Simulation summary

## Ag1 Cl3 Mg1 (R-3, #148), under biaxial strain of +3% in the (0001) plane
PBEsol results
V/N: 22.4 A^3/atom

## In1 O4 P1 (F-43m, #216)
LDA results
V/N: 21.9 A^3/atom
expt.: In1 O4 P1 (Cmcm): volume = 11.75 Å³/atom (diffraction)

## Br6 Cs1 Mg1 Sb1 (P312, #149)
r2SCAN results
V/N: 40.0 A^3/atom

## As2 Cd1 (I4<sub>1</sub>22, #98), at 4.5 GPa
PET-OMAD-S (machine-learned potential) results
V/N: 22.6 A^3/atom

## Hf1 P4 Ti3 (Pm-3m, #221)
r2SCAN results
V/N: 16.2 A^3/atom

## CaSrAu4 (C2/m)
r2SCAN+D3(BJ)-ATM results
V/N: 23.6 A^3/atom

## Ba2 Cu1 Ir1 (R3m, #160), at 1 GPa
r2SCAN results
V/N: 33.8 A^3/atom

## Cu1 Ir1 Mg4 (I422, #97), at 5 GPa
r2SCAN results
V/N: 16.9 A^3/atom

## β-Ga<sub>2</sub>O<sub>3</sub> (C2/m, #12), uniaxially strained by -2% along [010]
PBEsol results
V/N: 10.5 A^3/atom
expt.: unstrained Ga2O3 (C2/m): volume = 10.44 Å³/atom (273 K, diffraction)

## Cu3 Ir2 Pt1 (P-6m2, #187)
optB88-vdW results
V/N: 13.8 A^3/atom

## MoRh2 (Immm)
PBEsol results
V/N: 14.0 A^3/atom

## Al3 Ir2 Ni1 Ti3 (P-62m, #189), under biaxial strain of +4.5% in the (0001) plane
r2SCAN+rVV10 results
V/N: 15.4 A^3/atom

## Zn5S4Te (R3m)
MACE-MPA-0+D3(BJ) (machine-learned potential) results
V/N: 21.0 A^3/atom

## Ru2Ge3 (P-4c2), +1.5% biaxial strain in the (001) plane
PBEsol results
V/N: 15.3 A^3/atom
expt.: unstrained Ru2Ge3 (P-4c2): volume = 14.76 Å³/atom (diffraction)

## C15 NbCo<sub>2</sub> (Fd-3m, #227), uniaxially strained by +2% along [111]
SevenNet-0 (machine-learned potential) results
V/N: 12.9 A^3/atom
expt.: unstrained NbCo2 (Fd-3m): volume = 12.95 Å³/atom (diffraction)

## Se3 Zr1 (P2<sub>1</sub>/m, #11), under biaxial strain of -1.5% in the (001) plane
HSE06+D3(BJ) results
V/N: 21.9 A^3/atom
expt.: unstrained Se3 Zr1 (P21/m): volume = 23.74 Å³/atom (diffraction)